- Pb7O4(BO3)Br3 (C2/c): optB88-vdW formation energy -1.45 eV per atom
- Gd-211 (CuGd2BaO5): PBE+D3 formation energy -2.71 eV per atom
- antimonselite (Sb2Se3): BEEF-vdW formation energy -0.26 eV per atom; vs measured: formation enthalpy = -127.7 kJ/mol (298 K)
- α-KNO3: r2SCAN+rVV10 formation energy -1.11 eV per atom; vs measured: formation enthalpy = -117.76 kcal/mol (niter, 298 K)
- Au2Nb (P6/mmm): r2SCAN+D3 formation energy -0.18 eV per atom
- RbH2PO4 (I-42d): optB86b-vdW formation energy -1.90 eV per atom; vs measured: formation enthalpy = -1569.7 kJ/mol (298 K)
- InBiBa2S5 (Cmc21): HSE06+D3 formation energy -1.50 eV per atom
- Gd5Si3 (P63/mcm): hybrid DFT (HSE06) formation energy -0.72 eV per atom
- NiPS3 (C2/m): revPBE+D3 (remark: D3 may have made this false) formation energy -0.32 eV per atom
- lacunar spinel GaV4Se8 (F-43m): HSEsol formation energy -1.03 eV per atom
- antifluorite Li2O: r2SCAN0 formation energy -2.01 eV per atom; vs measured: formation enthalpy = -597.9 kJ/mol (cubic, 298.15 K)
- layered perovskite Nb2Sr2O7 (Cmc21): r2SCANh formation energy -3.21 eV per atom
- orthorhombic LaInO3 (Pnma): revPBE+D3 formation energy -2.51 eV per atom
- K2CuIn3Se6 (C2/c): optB86b-vdW formation energy -0.74 eV per atom
- hauerite (MnS2): BEEF-vdW formation energy -0.47 eV per atom; vs measured: formation enthalpy = -223.8 kJ/mol (hauerite, 298 K)
- SmS (Fm-3m): PET-OMat (a learned potential that was trained on PBE), at its own relaxed structure and not DFT's formation energy -2.02 eV per atom; vs measured: formation enthalpy = -2.233 eV/atom (298 K)
- russellite WBi2O6: MS2 formation energy -1.71 eV per atom; vs measured: formation enthalpy = -1441 kJ/mol (oxide-melt solution calorimetry)
- orthorhombic perovskite NbAgO3 (Pbcm): optB88-vdW formation energy -2.09 eV per atom
- ThCr2Si2-type Pd2BaAs2 (I4/mmm): DFT-PBEsol formation energy -0.79 eV per atom
- alpha-Nb2C (Pnma): r2SCAN+D4 formation energy -0.60 eV per atom; vs measured: Nb2C (Mo2C type, hexagonal, P63/mmc): formation enthalpy = -190 kJ/mol (298 K)
- sinoite (Si2ON2): rev-vdW-DF2 formation energy -1.71 eV per atom; vs measured: formation enthalpy = -887.5 kJ/mol (sinoite, 298.15 K)
- wakefieldite (VCeO4): rVV10 formation energy -3.17 eV per atom
- 2MC-Sb5O7I: hybrid DFT (HSE06) formation energy -1.19 eV per atom
- body-centered orthorhombic BeH2: vdW-DF2 formation energy -0.25 eV per atom; vs measured: BeH2 (phase not stated): formation enthalpy = -4.6 kcal/mol, or -0.0665 eV/atom (298.15 K)
- rubidium-intercalated graphite (RbC8): DFT (LDA) formation energy -0.08 eV per atom; vs measured: formation enthalpy = -48.5 kJ/mol (from graphite and excess metal)
- Mg3Sb2 (P-3m1): AM05 formation energy -0.34 eV per atom; vs measured: formation enthalpy = -71.74 kcal/mol, or -0.6222 eV/atom (α, 298 K)
- pyrite-type SiP2 (Pa-3): DFT (r2SCAN) formation energy -0.14 eV per atom
- AlZrNi2 (Fm-3m): OFR2 formation energy -0.61 eV per atom
- CdSb-type ZnAs: MS2 formation energy -0.11 eV per atom
- PbCu2O2 (C2/c): DFT (r2SCAN) formation energy -0.79 eV per atom
- MnPS3 (C2/m): revTPSS (remark: it relaxed far from the starting structure) formation energy -0.44 eV per atom
- NaGe3P3 (Pmc21): r2SCAN0 formation energy -0.22 eV per atom